Within r2SCAN+rVV10, Cs3NbTe4 in Pnma is found to have a B0 of 13 GPa.

Mg2TaN3 in Cmc21 was studied in DFT-r2SCAN, where its B0 equals 130 GPa.

Within DFT-r2SCAN, Li7Si2 in P-3m1 is found to have a B0 of 34 GPa.

MgNi3O7 in P-1 was studied in DFT-r2SCAN, where its B0 equals 192 GPa.

PdZnAs in F-43m was studied in DFT-r2SCAN, where its B0 equals 117 GPa.

Within r2SCAN+U, Lu2Cu3FeO6 in C2/m is found to have a B0 of 140 GPa.

Within DFT-PBEsol, NbRu3RhGa3 in R-3m is found to have a B0 of 237 GPa.

AgAlSi2As4 in I-42m was studied in DFT-r2SCAN, where its B0 equals 75 GPa.

TiFeRhAl in F-43m was studied in DFT-r2SCAN, where its B0 equals 212 GPa.

LiAlSi2As4 in I-4 was studied in DFT-r2SCAN, where its B0 equals 66 GPa.

scandium nickel borocarbide in P4/mmm was studied in DFT-r2SCAN, where its B0 equals 207 GPa.

SnTaS2 in P-6m2 was studied in DFT-r2SCAN, where its B0 equals 80 GPa.

Within r2SCAN+U, lithium nickel phosphate in Imma is found to have a B0 of 162 GPa. Experimentally, LiNiPO4 (Pnma) has a bulk modulus of 94 GPa (powder, synchrotron XRD in a diamond anvil cell to 39.7 GPa).

KTiAs in P4/nmm was studied in DFT-r2SCAN, where its B0 equals 14 GPa.

Ta4C3 in R3m was studied in DFT-r2SCAN, where its B0 equals 299 GPa.

ZrSn3O8 in Pmn21 was studied in DFT-r2SCAN, where its B0 equals 208 GPa.

Within r2SCAN+rVV10, ThSn2N in P4/nmm is found to have a B0 of 79 GPa.

Within r2SCAN+U, MoO(OH) in I4/m is found to have a B0 of 58 GPa.

Within DFT-r2SCAN, B20 RhSn is found to have a B0 of 160 GPa.

Ga4AsP3 in P-43m was studied in DFT-r2SCAN, where its B0 equals 84 GPa.

Within r2SCAN+rVV10, alpha-MoO3 in Pnma is found to have a B0 of 61 GPa.

Within DFT-r2SCAN, La6Ni6P16S in Cm is found to have a B0 of 105 GPa.

ScTiH3 in P4/nmm was studied in DFT (LDA), where its B0 equals 124 GPa.

CdZn3Se4 in P21 was studied in r2SCAN+rVV10, where its B0 equals 64 GPa.